First-principles data

compound	space group	experimental value	theory	volume [Å³/atom]
Hf1 O8 Si2 Sn1	Imm2	-	DFT (PBEsol)	10.1
Hg2SeTe	P3m1	-	DFT-LDA	30.9
MgSbSe3	R-3	-	r2SCAN+D4	26.8
YSc2InN4	I-4m2	-	DFT (PBEsol)	12.4
GeSi2N4	Pm	-	GFN1-xTB (tight binding)	11.8
Sb3As4P	R3m	-	DFT (PBEsol)	23.8
C1 Ge1 Sn2	Pmn21	-	CHGNet 0.3.0 (machine-learned potential)	21.9
C2 Ge5 Si3	Cm	-	DFT (PBE)	17.5
Ir1 Mo1	P-6m2	Ir1 Mo1 (Pmma): volume 14.64 Å³/atom (diffraction)	DFT-LDA	14.4
CaSc2CO2	I4/mmm	-	SevenNet-0 (machine-learned potential)	15.3
TiTaCo6	P4/mmm	-	DFT (PBE)	11.8
Ge1 Ni5 Pt3 Si7	Pm	-	r2SCAN meta-GGA	13.3
Ga3 Li1	Pm-3m	-	DFT (PBEsol)	15.9
Cs1 I3 Li2	Immm	-	DFT (PBE)	38.1
Ge4 Si4 Ta1 W3	Cm	-	r2SCAN meta-GGA	14.5
alpha-Sn	-	volume 34.19 Å³/atom (diffraction)	PET-OMAD-S (machine-learned potential)	34.8
C1 O1 S1 Si2	Cc	-	MACE-MPA-0 (machine-learned potential)	15.9
H4Pb2CuO4BrCl	P4mm	-	SevenNet-0 (machine-learned potential)	15.9
Br3 Cl1 Mg1 Zn1	P-1	-	PET-OMat-S+D3(BJ) (machine-learned potential)	25.0
Cd2 Mg2 Se1 Te3	C2	-	DFT (PBEsol)	32.0
Ni5 Pd2	C2/m	-	MEAM (force field)	12.2
Te4 Ti1 Zr1	C2/m	-	PBE+D3(BJ)	26.8
As1 Ca2 Cl1	P3m1	-	DFT (PBEsol)	29.1
Pt2 S3 Se3 Sn2 Te2	Pm	-	DFT (PBEsol)	23.4